DFT results

crystal, space group, case, lab value, functional, remark, result
AgCu2Au3, "C2/m, #12", -, -, DFT (PBEsol), -, energy of formation -0.03 eV per atom
Zn2Be3O5, "R3m, #160", -, -, r2SCAN meta-GGA, -, hole mass (harmonic mean over directions) 1.453 m_e
InGaSeTe, P1, -, -, HISS, -, calculated band gap 1.17 eV
AuLaO2, P21/m, -, -, HSE06 hybrid DFT, -, calculated band gap 3.76 eV
InHf2N, "R-3m, #166", -, -, HSE06 hybrid DFT, -, bulk modulus 152 GPa
SnS2, "R-3m, #166", +1.6% biaxial strain in the (0001) plane, -, rVV10, -, lowest optical phonon at the zone centre (negative if imaginary) 25.87 cm⁻¹
YTi2S, "R3m, #160", -, -, DFT (PBEsol), without LO-TO splitting, top optical phonon 422 cm⁻¹
WMoAgCs3O8, "P3m1, #156", -, -, DFT (PBEsol), -, energy of formation -1.94 eV per atom
GaAgSe2, "C2, #5", -, GaAgSe2 (I-42d): volume = 24.42 Å³/atom (diffraction), DFT-LDA, -, volume 23.6 Å³ per atom
Cs2GeCl4Br2, "I4/mmm, #139", -, -, DFT-LDA, -, mean electron mass 0.46 electron masses
ordered In0.5Al0.5P, "P-4m2, #115", at 0.5 GPa, -, SevenNet-0 (machine-learned potential), without LO-TO splitting, top optical phonon 393 cm⁻¹
Ca3CoC4, C2/m, +1% biaxial strain in the (100) plane, -, mBEEF, -, "density of states within about 0.2 eV of the Fermi level 0.305 states/eV per atom; energy relative to the unstrained cell 0.889 meV/atom; mean in-plane stress, positive in tension 0.829 GPa"
BiNiBaO6, "P312, #149", on the lattice of BaPtBiO6, -, MACE-MPA-0 (machine-learned potential), without LO-TO splitting, top optical phonon 507 cm⁻¹
MnPdLaGe2, "I-4m2, #119", -, -, HSE06 hybrid DFT, -, transverse speed of sound in a polycrystal 2.750 km/s; elastic Debye temperature 336.5 K
Cd2HgZnS4, Amm2, -, -, r2SCAN meta-GGA, without LO-TO splitting, top optical phonon 308 cm⁻¹
Cs3NaMoWO8, P3m1, -, -, DFT-LDA, -, calculated band gap 4.73 eV
NaSbW2O8, "I-4, #82", -, -, PET-OMAD-S (machine-learned potential), -, lowest optical phonon at the zone centre (negative if imaginary) -76.88 cm⁻¹
VNb2TaC4, "P3m1, #156", on the lattice of TaNb2SiC4, -, r²SCAN+rVV10, -, calculated band gap 0.00 eV
Ru2YLaSi2, "P4mm, #99", -, -, BEEF-vdW, -, energy of formation -0.78 eV per atom
GaBNAs, "P-6m2, #187", at 0.5 GPa, -, PBEsol on HSE06 bands with spin–orbit coupling, -, electron mobility at 300 K (mean over directions) 1650 cm²/(V s); electron mobility at 300 K (in the basal plane) 2347 cm²/(V s); electron mobility at 300 K (along c) 257.2 cm²/(V s); hole mobility at 300 K (mean over directions) 705.8 cm²/(V s); hole mobility at 300 K (in the basal plane) 1007 cm²/(V s); hole mobility at 300 K (along c) 103.8 cm²/(V s)
purple plague (Al2Au), "Fm-3m, #225", -, "band gap = 0 eV (a metal, no gap)", r2SCAN meta-GGA, -, calculated band gap 0.00 eV
hexagonal Pd2Ge, "P-62m, #189", "+3% biaxial strain in the (0001) plane, other dimensions held", -, r2SCAN meta-GGA, -, "density of states within about 0.2 eV of the Fermi level 0.249 states/eV per atom; energy relative to the unstrained cell 29.33 meV/atom; mean in-plane stress, positive in tension 9.590 GPa"
GaAl2CuLa, "I4mm, #107", -, -, DFT (PBEsol), -, lowest optical phonon at the zone centre (negative if imaginary) 108.7 cm⁻¹
CaCoS2O8, C2/m, -, -, DFT (PBEsol), -, net moment 0.25 μB per atom